First-principles data

We ran r2SCAN on stannite-type Cu2MnSnSe4 (remark: without LO-TO splitting) and found that its highest zone-center phonon is 227 cm-1.
We ran PBEsol on hexagonal PbTe (P63/mmc) (remark: without LO-TO splitting) and found that its highest zone-center phonon is 108 cm-1. Measurements on PbTe (rock salt, Fm-3m) find a highest zone-centre phonon of 18 cm⁻¹ (5 K, optical spectroscopy).